Computed values

With PW91, we obtain for orthorhombic Pd2GeSi [Pmn21] an atomic volume of 16 Å^3/atom.
With LDA, we obtain for ZrTiN2 [C2/m] an atomic volume of 10 Å^3/atom.
With MEAM (force field), we obtain for fcc Co an atomic volume of 11 Å^3/atom. In experiments on it, the volume is 11.13 Å³/atom (diffraction).
Calculations on orthorhombic NbVO4 [Cmmm] (1 + 1 superlattice) with MACE-MPA-0 (machine-learned potential) yield an atomic volume of 12 Å^3/atom.
Calculations on NaBiTe2 [P3m1] with PET-MAD-S 1.6+D3(BJ) (machine-learned potential) yield an atomic volume of 40 Å^3/atom.
Calculations on orthorhombic HfTiZr2N4 [Pmm2] (1 + 1 superlattice) with GGA-PBE yield an atomic volume of 11 Å^3/atom.
Calculations on Sc2ZrAs2SeS [Pmmm] (1 + 1 superlattice) with GGA-PBE yield an atomic volume of 22 Å^3/atom.
Calculations on monoclinic BaSrZrTiO6 [Pm] (1 + 1 superlattice) with rigid-ion Morse (force field) (remark: doubtful) yield an atomic volume of 14 Å^3/atom.
With PET-OMAD-S+D3(BJ) (machine-learned potential), we obtain for CdI2-type HfS2 an atomic volume of 20 Å^3/atom.
Calculations on trigonal CdHgZn2S2Se2 [P3m1] (3 + 3 superlattice) with LDA yield an atomic volume of 23 Å^3/atom.
With MACE-MPA-0 (machine-learned potential), we obtain for trigonal Ti2Mo2CN3 [P3m1] an atomic volume of 10 Å^3/atom.
Calculations on A-type Sc2O3 with rigid-ion Morse (force field) yield an atomic volume of 12 Å^3/atom. Measurements on Sc2O3 (Ia-3) find a volume of 11.92 Å³/atom (diffraction).
With GGA-PBEsol, we obtain for trigonal GaBP2 [P3m1] an atomic volume of 16 Å^3/atom.
With PBE+D3(BJ), we obtain for rhombohedral HgZnTeSe [R3m] an atomic volume of 29 Å^3/atom.
Calculations on trigonal CoNiAs2 [P-3m1] with SevenNet-0 (machine-learned potential) yield an atomic volume of 14 Å^3/atom.
With MACE-MPA-0 (machine-learned potential), we obtain for hexagonal WMoNi6 [P-6m2] an atomic volume of 12 Å^3/atom.
Calculations on CuAu-ordered GaInP2 with GFN1-xTB (tight binding) yield an atomic volume of 24 Å^3/atom.
With rev-vdW-DF2, we obtain for trigonal ZrWN2 [P-3m1] (1 + 1 superlattice) an atomic volume of 11 Å^3/atom.
With rigid-ion Morse (force field), we obtain for rutile GeO2 an atomic volume of 9 Å^3/atom. Measurements on it find a volume of 9.22 Å³/atom (diffraction).
With GGA-PBE, we obtain for trigonal Ta2NbVC2 [P3m1] (2 + 2 superlattice) an atomic volume of 13 Å^3/atom.
Calculations on FeMo [P4/nmm] (2 + 2 superlattice) with EAM (force field) (remark: not the ground state) yield an atomic volume of 14 Å^3/atom.
With GGA-PBEsol, we obtain for D019 Ti3Ga [P63/mmc] an atomic volume of 16 Å^3/atom. As measured, Ti3Ga (P63/mmc) has a volume of 16.54 Å³/atom (diffraction).
Calculations on trigonal BaSrPt2AsP [P-3m1] (2 + 2 superlattice) with GGA-PBEsol yield an atomic volume of 23 Å^3/atom.
Calculations on GaAlAsP [R3m] (4 + 4 superlattice) with PET-MAD-S 1.6 (machine-learned potential) yield an atomic volume of 22 Å^3/atom.